Simulation summary

Formula & Symmetry & Case & Functional & Remark & Result & experiment \\
\hline
BaFe2C2 & I4/mmm & - & LAK & doubtful: it includes the strain energy of another functional's geometry & formation enthalpy 0.39 eV per atom & - \\
cubic NbPt3 intermetallic & #221 & - & SCAN & - & mean density of states in a window of roughly ±0.2 eV centred on EF 1.205 states/eV per atom; avg. Fermi velocity vF 2.709 10⁵ m/s & - \\
tetragonal TaAgPtPd intermetallic & #119 & - & r2SCAN+SOC & - & mean density of states in a window of roughly ±0.2 eV centred on EF 0.817 states/eV per atom; avg. Fermi velocity vF 2.642 10⁵ m/s & - \\
monoclinic Na2LaBiTe4 (sodium lanthanum bismuth telluride) & #10 & - & GGA-PBEsol & - & lowest zone-center optical phonon frequency (negative if imaginary) 32.36 cm-1; mean electronic dielectric constant ε∞ 9.935; direction-averaged n(0) 3.152 & - \\
orthorhombic Rb2CuBi intermetallic & #63 & - & MACE-MPA-0 (machine-learned potential) & - & incompressibility 14 GPa & - \\
hexagonal LaIr3Pt2 intermetallic & #191 & on the lattice of LaIr3Ni2 & HSE & - & calculated band gap Eg 0.00 eV & - \\
rhombohedral ScGaCO & #166 & - & HSE & - & lattice parameter along the a axis 3.286 angstrom; c-axis length 30.59 angstrom; mass per unit volume 4.972 g cm⁻³; average nearest-neighbour interatomic distance 2.048 angstrom & - \\
tetragonal YMnSi (yttrium manganese silicide) & #129 & on the lattice of LaMnSi & r2SCAN+D3(BJ) & - & average nearest-neighbour interatomic distance 2.639 angstrom; Y-site bond length averaged over the 8 nearest neighbours 3.107 angstrom & - \\
AgPS & Pnma & +2.4% biaxial strain in the (001) plane & GGA-PBEsol & without LO-TO splitting & top zone-centre optical mode 493 cm-1 & - \\
orthorhombic LaYRhCu intermetallic & #38 & - & GGA-PBEsol & - & incompressibility 79 GPa & - \\
hexagonal Cu3Sn intermetallic & #194 & -1.5% biaxial strain in the (11-20) plane & r²SCAN & - & mean density of states in a window of roughly ±0.2 eV centred on EF 0.272 states/eV per atom; mean in-plane stress (negative in compression) -2.452 GPa & - \\
rhombohedral CdSbSe3 & #148 & - & DFT-LDA & - & VRH shear modulus G 13.95 GPa; Young's modulus (Voigt–Reuss–Hill average) 36.32 GPa; elastic modulus C11 78.19 GPa; elastic modulus C12 29.52 GPa; elastic modulus C13 14.98 GPa & - \\
MgHg2S3 & Cc & - & SOGGA & doubtful: it includes the strain energy of another functional's geometry & formation enthalpy -0.54 eV per atom & - \\
cubic TiRuTe (titanium ruthenium telluride) & #216 & on the lattice of TiFeTe & B3LYP & - & calculated band gap Eg 2.08 eV & - \\
theta-TaN & #187 & -0.75% biaxial strain in the (10-10) plane & r²SCAN & without LO-TO splitting & top zone-centre optical mode 566 cm-1 & - \\
tetragonal RhCu4 intermetallic & #139 & - & r²SCAN & - & mass per unit volume 9.884 g cm⁻³; average nearest-neighbour interatomic distance 2.528 angstrom; lattice parameter along the a axis 2.613 angstrom; c-axis length 17.57 angstrom; Rh-site bond length averaged over the 12 nearest neighbours 2.615 angstrom & - \\
rhombohedral KBrCl2 & #166 & +4.5% shear strain between [1-100] and [0001] & r2SCAN+rVV10 & - & total energy per atom referenced to zero strain -0.288 meV per atom; τ_shear -0.051 GPa & - \\
NaLi2YP2 & P-3m1 & - & r²SCAN & - & formation enthalpy -1.09 eV per atom & - \\
tetragonal AuIn2Sn intermetallic & #119 & - & HISS+SOC & - & calculated band gap Eg 0.00 eV & - \\
tetragonal BeSe (beryllium selenide) & #129 & -0.5% uniaxial strain along [100] & rVV10 & - & total energy per atom referenced to zero strain 0.185 meV per atom; uniaxial stress (+ tensile, − compressive) -0.600 GPa & - \\
cubic antiperovskite La3AlN & - & - & r²SCAN & - & lowest zone-center optical phonon frequency (negative if imaginary) 75.86 cm-1 & - \\
hexagonal Hf4ZnSnN2 (hafnium zinc tin nitride) & #187 & - & HSE & doubtful: it includes the strain energy of another functional's geometry & formation enthalpy -1.02 eV per atom & - \\
rhombohedral CsAu2RhCl6 (cesium gold rhodium chloride) & #148 & - & HSE & - & calculated direct gap Eg,dir 2.748 eV & - \\
hexagonal FrLaS2 (francium lanthanum sulfide) & #194 & - & HSE06+BSE & doubtful & Eb^exc of the direct-exciton ground state 0.438 eV; refractive index at 589 nm including excitonic effects 2.376 & - \\
Cs4Au2PBi & Amm2 & - & r²SCAN & - & directionally averaged hole effective mass (harmonic mean) 1.067 m_e & - \\
delafossite AgAlO2 & #166 & +1.5% shear strain between [0001] and [11-20] & r²SCAN & without LO-TO splitting & top zone-centre optical mode 712 cm-1 & unstrained AgAlO2 (3-layer polytype, R-3m): highest zone-centre phonon 711 cm⁻¹ (powder, Raman) \\
In6P3As2Sb & P-4m2 & - & PET-MAD-S 1.6 (machine-learned potential) & - & elastic modulus C44 35.14 GPa; VRH Poisson's ratio 0.305; Vickers hardness (empirical model) 3.906 GPa; longitudinal wave speed cL in a polycrystal 4.210 km/s; transverse elastic wave velocity in the polycrystal 2.230 km/s; ΘD (elastic) 244.3 K & - \\
LiSr2AgO4 & P4/mmm & -3% uniaxial strain along [001] & HSE & - & calculated direct gap Eg,dir 2.393 eV; total energy per atom referenced to zero strain 6.602 meV per atom; uniaxial stress (+ tensile, − compressive) -5.170 GPa & - \\
hexagonal Mo4SiC2P & #187 & - & HSE & - & mean density of states in a window of roughly ±0.2 eV centred on EF 0.489 states/eV per atom & - \\
Cd3Sn3S2Se4 & P-3m1 & - & PET-OMAD-S (machine-learned potential) & - & volume per atom 23.3 Å3/atom & - \\
rhombohedral GaAl6As5P2 & #160 & - & PET-MAD-S 1.6 (machine-learned potential) & - & lowest zone-center optical phonon frequency (negative if imaginary) 39.75 cm-1; orientation-averaged phonon thermal conductivity at 300 K 42.19 W/m-K; phonon thermal conductivity κph in the plane normal to c at 300 K 48.47 W/m-K; lattice thermal conductivity in the c direction at 300 K 29.63 W/m-K; isotopically pure lattice thermal conductivity κ_pure at 300 K, averaged over x, y and z 42.47 W/m-K & - \\
Pt2Ge2TeS & P21 & - & r²SCAN & - & mass per unit volume 10.07 g cm⁻³; average nearest-neighbour interatomic distance 2.467 angstrom; lattice parameter along the a axis 6.114 angstrom; unit cell dimension b 6.126 angstrom; c-axis length 6.119 angstrom; interaxial angle β in the conventional cell 91.49 ° & - \\